First-principles data

PBEsol predicts that FeCoPtNi intermetallic (Pmmm) (-1.6% [001] uniaxial strain) (remark: doubtful) has a mean Fermi velocity ⟨v_F⟩ of 3.394 10⁵ m/s and a uniaxial stress (tension positive) of -3.803 GPa.
WC gives B2 AlCo a mean Fermi velocity ⟨v_F⟩ of 3.003 10⁵ m/s.
revPBE gives B2 CuPd (Pm-3m) (+2% biaxial strain in the (001) plane, other dimensions held) a mean Fermi velocity ⟨v_F⟩ of 3.682 10⁵ m/s and an E_strained − E_unstrained of 7.574 meV per atom.
PBE gives B2 AuMg (Pm-3m) (remark: doubtful) a mean Fermi velocity ⟨v_F⟩ of 12.98 10⁵ m/s.
PBE predicts that bunsenite (nickel monoxide) (remark: not the ground state) has a mean Fermi velocity ⟨v_F⟩ of 2.885 10⁵ m/s, a Hill-averaged shear modulus G_H of 50.90 GPa, an elastic constant C44 of 58.44 GPa, a largest local magnetic moment (spin contribution) of 1.450 Bohr magnetons, a polycrystalline transverse sound velocity of 2.770 km/s and a Debye temperature derived from elastic moduli of 440.9 K. Experimentally, it has a shear modulus of 90.8 GPa (at 298 K, from the elastic constants), a C44 of 105 GPa (298 K, ultrasonic), an ordered moment of 1.81 μB (for Ni, neutron diffraction), a transverse speed of sound of 3.65 km/s (298 K) and a Debye temperature of 595 K (NaCl-type, T -> 0 K).
LDA predicts that tungsten silicide (WSi2) (Fm-3m) (remark: doubtful) has a mean Fermi velocity ⟨v_F⟩ of 4.750 10⁵ m/s.
PBE+D3(BJ) gives NaAlOSe (Pmm2) a mean Fermi velocity ⟨v_F⟩ of 5.268 10⁵ m/s.
PBE gives bcc elemental silver a mean Fermi velocity ⟨v_F⟩ of 13.70 10⁵ m/s, an elastic constant C11 of 81.17 GPa, an elastic constant C12 of 90.04 GPa and an elastic constant C44 of 52.41 GPa.